HSE06+D3(BJ) run on ordered GaSe0.5S0.5, neutral Ga vacancy defect (VGa) (next to 1 Ga and 3 S) in a sheet, 36-atom cell (remark: doubtful) finished: electron affinity χ = 6.2 eV
mBJ run on ordered Ga0.5Al1.5O3 (R3), Hg substituting for Ga (HgGa), 1 in 4 finished: calculated largest gap near EF = 4.310 eV, calculated electronic gap between occupied and empty levels = 0.000 eV; vs experiment: Ga0.5Al1.5O3 (alloy, R-3c): band gap = 7.88 eV (film, XPS energy-loss onset)
optB88-vdW run on ordered In0.5Ga0.5S (P63mc), two-dimensional (2D) nanosheet, 4 layers (remark: doubtful) finished: ionization potential (IP) = 6.3 eV
AM05 run on ZnO, (10-10) film, about 8 Å thick, with Se for the outermost O finished: mean density of states in a window of roughly ±0.2 eV centred on EF = 0.139 states/eV per atom
DFT-PBEsol run on CNTi4 (100) (I-4m2), 6.2 Å film finished: mean density of states in a window of roughly ±0.2 eV centred on EF = 0.738 states/eV per atom
DFT-PBEsol run on hexagonal GaInO3 (10-10), 11.5 Å film finished: average nearest-neighbor distance = 1.972 Å, slab thickness between the outermost nuclei = 10.77 Å, smallest interatomic separation = 1.826 Å
DFT-PBE run on AlB2-type hafnium diboride, Mg substituting for Hf (MgHf), 12.5% Mg finished: mean density of states in a window of roughly ±0.4 eV centred on EF = 0.127 states/eV per atom
DFT-PBEsol run on orthorhombic Cu2GeSe3 (Imm2) finished: mean density of states in a window of roughly ±0.2 eV centred on EF = 0.177 states/eV per atom